Computed values

| Compound | Symmetry | System | Functional | Result | experiment |
|---|---|---|---|---|---|
| lithium indium oxide | P4/nmm | biaxially strained by +1.5% in the (001) plane | HSE06@PBE | calculated band gap Eg 2.68 eV | LiInO2 (I41/amd): optical gap 4.0 eV (from a Tauc plot, at an unstated temperature, by diffuse reflectance, on a powder) |
| rutile tungsten dioxide | P4_2/mnm | +2.4% biaxial strain parallel to (001), zero out-of-plane strain | DFT-PBEsol | ⟨σ∥⟩ (tension positive) 17.14 GPa | - |